double perovskite Sr<sub>2</sub>CaTeO<sub>6</sub> by HSE06 => calculated lowest direct bandgap 5.48 eV
orthorhombic KAg<sub>2</sub>TaSe<sub>4</sub> (space group Ama2) by HSE06 => calculated lowest direct bandgap 2.43 eV
rhombohedral Sc<sub>3</sub>CrO<sub>6</sub> (space group R-3) by r2SCAN+U => calculated lowest direct bandgap 3.26 eV
cubic TlF<sub>3</sub> (space group Pm-3m) by HSE06 => calculated lowest direct bandgap 4.13 eV
Sr2CmTaO6 (space group P21/c) by HSE06 => calculated lowest direct bandgap 4.51 eV
As6 Br6 O4 S2 (space group C2, monoclinic) by r2SCAN+D4 => calculated lowest direct bandgap 2.94 eV
K2NiIrO6 (space group C2/c) by r2SCAN+U => calculated lowest direct bandgap 0.87 eV
rhombohedral LaAlO<sub>3</sub> (space group R-3c), spin polarization neglected by r2SCAN => calculated lowest direct bandgap 4.44 eV; vs experiment: LaAlO3 (R-3c): band gap = 5.6 eV (single crystal, optical measurement)